First-principles data

[SevenNet-l3i5 (machine-learned potential)] K2LiOs2O6 in R-3, uniaxially strained by -0.8% along [0001]: atomic volume = 14 Å3/atom
[GGA-PBEsol] C11b MoSi2: atomic volume = 13 Å3/atom [measured: volume 13.42 Å³/atom (diffraction)]
[GGA-PBE] ordered Hf0.75Zr0.25O2 in Immm: atomic volume = 13 Å3/atom
[GGA-PBEsol] Zn5Se4Te in I-4m2: atomic volume = 23 Å3/atom
[GGA-PBEsol] Al5B2P7 in Imm2, (001) biaxial strain, ε = +1.5%: atomic volume = 18 Å3/atom
[GGA-PBEsol] rock-salt AgBr: atomic volume = 23 Å3/atom [measured: volume 24.04 Å³/atom (diffraction)]
[GGA-PBE] CoNiSi4 in P4/mmm, (001) biaxial strain, ε = -4.5%: atomic volume = 13 Å3/atom
[PBE+U] AgMnZrO4 in Imma: atomic volume = 13 Å3/atom